First-principles data

NaO9Os3 (P4/mmm, #123) by r2SCAN meta-GGA → atomic volume 12 Å3/atom
lanthanum oxide bromide (P4/nmm, #129) by DFT (PBEsol) → atomic volume 21 Å3/atom [expt.: volume 21.07 Å³/atom (diffraction)]
AsCaFOs (P4/nmm, #129) by r2SCAN meta-GGA → bulk resistivity at room temperature 37 micro-ohm cm
CMn3W3 (P4/mmm, #123) by r2SCAN meta-GGA → net magnetic moment μ 0.8 Bohr magnetons per atom
AgI6InMg (R3, #146) by optB86b-vdW → net magnetic moment μ 0.0 Bohr magnetons per atom
CuFRaTe (P4/nmm, #129) by DFT (PBEsol) → density 7.75 g/cm^3
R-diniobium pentoxide (C2/m, #12) by r2SCAN, of the electrons alone, at long wavelengths → index of refraction 2.171, birefringence magnitude 0.079 [expt.: Nb2O5 (B, C2/c): refractive index 2.64 (at 632.8 nm)]
Au4Cd9 (I-43m, #217), nonmagnetic calculation by r2SCAN meta-GGA → density 11.56 g/cm^3, cohesive energy per atom 1.91 eV atom⁻¹, density of states at the Fermi energy 0.202 per eV per atom
Pt3Sb (I4/mmm, #139) by r2SCAN meta-GGA → heat of formation -0.2 eV atom⁻¹
NRe3 (R3m, #160) by r2SCAN meta-GGA → net magnetic moment μ 0.0 Bohr magnetons per atom
Ca2Cu3Ga (Cm) by r2SCAN meta-GGA → bulk resistivity at room temperature 35 micro-ohm cm
huntite-type holmium aluminium borate by r2SCAN meta-GGA → total (electronic + ionic) dielectric constant 10
Na4Ti3OsO12 (P21/c) by r2SCAN meta-GGA → density 4.71 g/cm^3, energy above the convex hull of competing phases 38 meV atom⁻¹, cohesive energy per atom 5.37 eV atom⁻¹
K5P3S8 (P1) by HSE06+D3 → atomic volume 25 Å3/atom
CsCu4Se3 (P4/mmm, #123) by r2SCAN+rVV10 → density 6.30 g/cm^3, energy above the convex hull of competing phases 20 meV atom⁻¹, cohesive energy per atom 3.64 eV atom⁻¹, density of states at the Fermi energy 0.42 per eV per atom
Cs2LaLuS4 (P-3m1, #164) by r2SCAN+rVV10 → heat of formation -2.1 eV atom⁻¹
FeLi3Ni4O8 (I4/mmm, #139) by r2SCAN+U (remark: the magnetic order is undecided) → largest site-resolved magnetic moment 3.36 Bohr magnetons, μ_0M 0.59 T, magnitude of the spin polarisation P at the Fermi energy 90 %, min(E_non-FM) − E_FM -12 meV per magnetic atom
YAuO2 (R-3m), temperature: 300, grain: 20 by r2SCAN meta-GGA → largest principal value of the r2SCAN BTE lattice thermal conductivity tensor at 300 K 5.66 W m-1 K-1, r2SCAN-BTE orientationally averaged lattice thermal conductivity at 300 K in the isotopically pure limit 5.12 W m-1 K-1, fractional four-phonon contribution to the inverse lifetime of heat-carrying phonons at 300 K from Boltzmann transport theory at the r2SCAN level 23 %, thermal-conductivity-weighted median phonon mean free path at 300 K from r2SCAN BTE calculations 8.2 nm
BiHgI5 (P4/n, #85) by HSE06 hybrid DFT → calculated band gap E_g 1.7 eV
Li2S4SiSr (I-42m, #121) by r2SCAN meta-GGA → piezoelectric d coefficient for hydrostatic loading 0.0 pC/N, max. piezoelectric shear coefficient d_shear 14.9 pC/N, maximum thickness-shear electromechanical coupling coefficient k² 2.6 %
AsO4Sb (I4_1, #80) by r2SCAN meta-GGA → net magnetic moment μ 0.0 Bohr magnetons per atom
alpha-bismuth(I) iodide (C2/m, #12) by HSE06 hybrid DFT → calculated band gap E_g 1.2 eV [expt.: band gap 0.17 eV (roughly, a direct gap, at 80 K, by angle-resolved photoemission, on a single crystal)]
Ca4HF8 (R-3m) by r2SCAN meta-GGA → atomic volume 13 Å3/atom
CdPd3 (I4/mmm, #139) by r2SCAN meta-GGA → density 11.29 g/cm^3, energy above the convex hull of competing phases -15 meV atom⁻¹, cohesive energy per atom 3.64 eV atom⁻¹, density of states at the Fermi energy 0.54 per eV per atom
VO2F (P21) by r2SCAN+rVV10 → heat of formation -2.7 eV atom⁻¹
CKO (I4/mmm, #139) by r2SCAN meta-GGA → electronic dielectric constant 2.62, frequency of the lowest-lying optic mode at the zone centre 52 cm^-1, wavenumber of the highest vibrational mode at the Brillouin zone center with TO–LO splitting 2289 cm^-1
Cs2HfO4Sr (Pc, #7) by r2SCAN meta-GGA (remark: without LO-TO splitting) → highest phonon wavenumber at q = 0 (without LO–TO splitting) 740 cm^-1
CCdZr3 (Pm-3m, #221) by DFT (PBEsol) → electrical resistivity of a square nanowire 8 nm wide at 300 K 46.7 micro-ohm cm
magnesium gallium sulfide (R-3m, #166) by r2SCAN+rVV10 → atomic volume 21 Å3/atom [expt.: MgGa2S4 (C2/c): volume 20.81 Å³/atom (diffraction)]
CdSnP2 (Pna21) by r2SCAN meta-GGA → net magnetic moment μ 0.0 Bohr magnetons per atom
Mg2N2Sr (P-3m1, #164) by derived from HSE06 and from r2SCAN's bands with HSE06's correction to the gap (with spin-orbit coupling) → calculated E_g^SOC 2.95 eV
As3Ba3CuLi2 (P-6m2, #187) by HSE06 hybrid DFT → calculated direct band gap 1.20 eV